## Mn3Sn in P63/mmc, substitutional Ga impurity at the Sn site, 1 in every 6 substituted
DFT (PBE) results
total spin magnetic moment of the cell: 29.94 Bohr magnetons
highest spin moment of any atom: 1.715 Bohr magnetons

## TaInS2 in P3m1, substitutional O impurity at the S site, 1 in every 18 substituted
DFT (PBEsol) results
a-axis lattice constant: 3.254 Å
c lattice constant: 8.703 Å
average nearest-neighbor distance at the 3-coordinate dopant site: 2.090 Å
atomic volume change ΔΩ/Ω_0: -1.247 %

## corundum-type In2O3 in R-3c, (0001) surface, 4.8 Å film
HSE06 hybrid DFT results
calculated minimum direct energy gap: 2.644 eV
measured: bulk In2O3 (Ia-3): band gap = 2.7 eV

## MoSSe in Cm, sheet, 2 layers
PBE+D3(BJ) results
remark: doubtful
E_vac − E_VBM: 4.77 eV

## niobium nitride (NbN) in Fm-3m
DFT (PBE) results
average volume per atom: 10.9 A^3/atom
measured: volume = 10.50 Å³/atom (diffraction)

## BeTiB (11-20) in P-6m2, d_slab = 8.2 Å
DFT (PBE) results
calculated band gap: 0.00 eV

## TiNbCN in R3m, substitutional Mo impurity at the Ti site, 1 in every 7 substituted
SevenNet-0 (machine-learned potential) results
ΔE_sub: 2.56 eV

## Bi2Sb2Se3S3 in Cm
PBE+D3(BJ) results
average volume per atom: 25.8 A^3/atom

## Pb6SSe3Te2 in P3m1, substitutional In impurity at the Pb site (site 6 of 6), 1 in every 18 substituted
AM05 results
remark: doubtful: it includes the strain energy of another functional's geometry
ΔE_sub: 0.59 eV

## TiCrH (010) in Amm2, d_slab = 8.0 Å
DFT (PBEsol) results
remark: doubtful
work function: 3.80 eV

## ZrSiC2 in P63mc, (10-10) surface, 8.6 Å film
DFT (PBE) results
remark: doubtful: it includes the strain energy of another functional's geometry
surface energy γ: 1.27 J m-2

## SnGeSb4Se8, atomically thin sheet
DFT (PBE) results
E_vac − E_VBM: 5.10 eV

## Ge2N2O (010) in Cmc21, d_slab = 5.8 Å
DFT (PBEsol) results
remark: doubtful: it includes the strain energy of another functional's geometry
surface energy γ: 1.58 J m-2

## RuCo3GeSi3 in R3, substitutional Pt impurity at the Ru site, 1 in every 4 substituted
SevenNet-l3i5 (machine-learned potential) results
ΔE_sub: 0.06 eV

## BiSb3Se3Te3 in Cm, neutral Sb vacancy (site 2 of 3), 30-atom cell
rev-vdW-DF2 results
mean outward relaxation of the nearest neighbours around the defect: -0.039 Å
maximum host-atom displacement: 0.160 Å

## Ni in Fm-3m, (111) surface, 4.1 Å film
DFT (PBE) results
N(E) within ~0.2 eV of E_F: 1.935 states/eV per atom
DOS spin polarization near E_F: -81.03 %
highest spin moment of any atom: 0.675 Bohr magnetons